First-principles data

With r2SCAN+rVV10, we obtain for Ge2Zn2SeTe3 (P3m1, no. 156) a V/N of 31.9 A^3/atom.

With WC, we obtain for Ba2CdB2O6 (R-3m, no. 166) a V/N of 13.4 A^3/atom.

Calculations on InSbP2O8 (C2/m, no. 12) with SevenNet-0 (machine-learned potential) yield a V/N of 15.1 A^3/atom.

With PBEsol, we obtain for HfTaV2C4 (C2/m) (+1.5% uniaxial strain along [100]) a V/N of 10.2 A^3/atom.

Calculations on CdCuMg2O4 (Pmm2, no. 25) with rev-vdW-DF2 yield a V/N of 12.1 A^3/atom.

With PET-MAD-S 1.6 (machine-learned potential), we obtain for CaSr3Pd (I4mm) a V/N of 43.7 A^3/atom.

With PET-MAD-S 1.6 (machine-learned potential), we obtain for Na2TcF6 (P-3m1, no. 164) a V/N of 12.2 A^3/atom.

With mBEEF, we obtain for ZrTaCoSi2 (I-4m2, no. 119) a V/N of 15.6 A^3/atom.

Calculations on Fe3PbTe2 (P63/mmc, no. 194) with r2SCAN+rVV10 yield a V/N of 22.6 A^3/atom.

With PBEsol, we obtain for Al5Cd (Pmma, no. 51) a V/N of 17.5 A^3/atom.

With WC, we obtain for Na2MnF6 (P-31m, no. 162) (no spin) a V/N of 12.6 A^3/atom.

Calculations on CoAg2Ni6Cu6 (Fmm2, no. 42) (at 2 GPa) with EAM (force field) yield a V/N of 12.1 A^3/atom.

Calculations on Y2NiPdSn (Imm2, no. 44) with PBEsol yield a V/N of 20.3 A^3/atom.

Calculations on Cs3CuGe4 (Pmmn) with r2SCAN yield a V/N of 35.6 A^3/atom.

With r2SCAN+D3(BJ), we obtain for ordered Al0.875In0.125P (P-3m1, no. 164) a V/N of 16.4 A^3/atom.

With r2SCAN+rVV10, we obtain for CTe2 (carbon ditelluride) (Pbcn, no. 60) a V/N of 34.1 A^3/atom.

Calculations on BeHgZn2Se4 (R3m) (+2% uniaxial strain along [0001]) with PBEsol yield a V/N of 22.7 A^3/atom.

With r2SCAN, we obtain for Ta5Cr2 (R-3m, no. 166) (+0.75% biaxial strain in the (0001) plane) a V/N of 16.3 A^3/atom.

With PBEsol+D3(BJ)-ATM, we obtain for Sc3Pd2GaSn3 (P-6, no. 174) a V/N of 19.0 A^3/atom.

Calculations on zircon-type lutetium phosphate (I41/amd, no. 141) with PBEsol yield a V/N of 11.5 A^3/atom. As measured, it has a volume of 11.40 Å³/atom (diffraction).

Calculations on AsP (C2/m) with MS-B86bl (remark: doubtful: it relaxed to a cell whose proportions differ from the given one's by over 8%) yield a V/N of 19.8 A^3/atom.

With r2SCAN+D3(BJ), we obtain for ordered InTe0.5Se0.5 (P-6m2, no. 187) (P-6m2 order with 0% unlike pairs) a V/N of 32.6 A^3/atom.

Calculations on AuF2 (gold difluoride) (Cmce, no. 64) with r2SCAN+D3(BJ) yield a V/N of 15.2 A^3/atom.

With r2SCAN, we obtain for FeRhO4 (Imm2) (remark: doubtful) a V/N of 9.6 A^3/atom.